Calculated properties

ZrPt₆Ag in No. 123 | PBEsol | volume: 15.6 A^3/atom
MgNbCo₂ in No. 225 | r2SCAN | formation energy: -0.03 eV/atom
FeNiB2 in P21/m | PBEsol | smallest interatomic separation: 1.795 angstrom
MgHg₂SSe₂(1 1 0) surface in No. 36, 12.6 Å thick film | mTASK | computed band gap: 2.14 eV
cadmium diiodide (CdI₂) in No. 166, sheet, 2-layer-thick film | HSE06+D3 | mean nearest-neighbour distance: 3.002 angstrom | z_max − z_min of the atomic positions: 10.45 angstrom | average interlayer spacing: 7.028 angstrom
Pb₂Sn₂SSe₃ in No. 166, neutral sulfur on the selenium site (S_Se) (next to 3 Pb and 3 Sn), 32 atoms per supercell, pure elements as reference | PBEsol | formation energy: 0.02 eV
TiVC in No. 119, neutral carbon-site vacancy (v_C) (next to 2 Ti and 4 V), supercell size: 30 atoms | r2SCAN+D3(BJ)-ATM (remark: doubtful: the average over energy may be far from the value at the Fermi level itself, and can even change the other way) | DOS within ~0.4 eV of E_F: 0.635 states/eV per atom
mercuric cyanamide (HgCN₂) in No. 12 | PET-OMat-S (machine-learned potential) | volume: 14.8 A^3/atom [measured: HgCN2 (P21/c): volume 15.25 Å³/atom (diffraction)]
Ag2Cu3NiSn2 in Pm, neutral Ag-on-Cu antisite (site 3 of 3), 32-atom cell, from the pure elements | PET-OMAD-S (machine-learned potential) | formation energy: 0.06 eV
Ti₄NiPt in No. 123 | LDA | DOS within ~0.4 eV of E_F: 0.867 states/eV per atom
K₂Pb₂Ge₂O₇ in No. 147 | r2SCAN | lattice parameter a: 5.792 angstrom | c-axis length: 7.913 angstrom | crystallographic density D_x: 5.416 g/cc | mean nearest-neighbour distance: 1.986 angstrom | mean nearest-neighbour (NN) distance of lead for a coordination number of 3: 2.209 angstrom
Zr2NiZn3 in P63/mmc, (10-10) surface, 4.4 Å film | HSE06 | computed band gap: 0.00 eV
Na₂UI₆ in No. 148, sheet, 2-layer-thick film | r2SCAN+SOC | E_vac − E_VBM: 6.01 eV
Ti₃Zn₂N in No. 213, neutral hydrogen at an interstitial site (Hᵢ), 24 atoms per supercell, pure elements as reference | PET-OMat-S (machine-learned potential) | formation energy: -0.23 eV
InAl₅PAs₅ in No. 156, tin on the indium site (Sn_In), 1 out of 4 | HSE06 | computed HOMO-LUMO energy gap ΔE_HL: 0.000 eV
CsLiI₂(0 0 1) surface in No. 129, 10.5 Å thick film | PBEsol | electron affinity χ: 1.78 eV
Y₈Bi₃SbTe₄ in No. 166, bromine on the tellurium site (Br_Te) (site 1 of 2), 1 out of 8 | OFR2 (remark: doubtful: it includes the strain energy of another functional's geometry) | energy of substitution: 0.74 eV
Ba₂Ag₃In₄Ga in No. 115 | HSE06 | DOS within ~0.4 eV of E_F: 0.468 states/eV per atom
β-Y2Si2O7 in C2/m, V substituting for Si, 1 in 6 | HSE06 | computed largest spacing between adjacent energy levels near the Fermi level: 2.992 eV | computed HOMO-LUMO energy gap ΔE_HL: 2.992 eV | total spin magnetic moment of the cell: 1 Bohr magnetons | maximum site-projected spin moment: 0.780 Bohr magnetons
Pt₅Ni, (010) film, approximately 12 Å thick, with Pd on the outermost Pt sites | PBEsol | DOS within ~0.2 eV of E_F: 1.705 states/eV per atom | spin polarization near E_F: -32.54 % | maximum site-projected spin moment: 0.805 Bohr magnetons
IrSn₂ in No. 225, indium on the iridium site (In_Ir), 1 out of 8 | optB88-vdW | DOS within ~0.4 eV of E_F: 0.357 states/eV per atom
SrPdZnSn₂(1 0 0) surface in No. 129, 9.1 Å thick film | r2SCAN | mean nearest-neighbour distance: 2.824 angstrom | distance between the top and bottom atomic planes of the slab: 7.223 angstrom | smallest interatomic separation: 2.636 angstrom
MnPt₈ in No. 139, nickel on the platinum site (Ni_Pt) (next to 1 Mn and 11 Pt), 1 out of 24 | PBEsol | DOS within ~0.4 eV of E_F: 1.172 states/eV per atom | spin polarization near E_F: 18.95 % | maximum site-projected spin moment: 3.583 Bohr magnetons
Hf₃RhCu₂ in No. 123 | HSE12 | DOS within ~0.2 eV of E_F: 0.663 states/eV per atom